DFT results

[PBEsol] Mo2BC (molybdenum boron carbide) (Cmcm): lattice constant a = 3.079 Å, lattice constant b = 17.349 Å, lattice constant c = 3.047 Å
[BLYP] AlB2-type scandium diboride: volume = 10.3 Å³/atom; vs experiment: volume = 10.08 Å³/atom (diffraction)
[BEEF-vdW] P-phase sodium metaniobate (Pbcm): energy of formation = -2.51 eV/atom; vs experiment: formation enthalpy = -1299 kJ/mol (orthorhombic perovskite, powder, 298 K, oxide melt solution calorimetry with thermochemical cycle)
[HSE06] B2 zirconium cobalt (Pm-3m): spin moment of Zr = 0.38 μB, spin moment of Co = 1.81 μB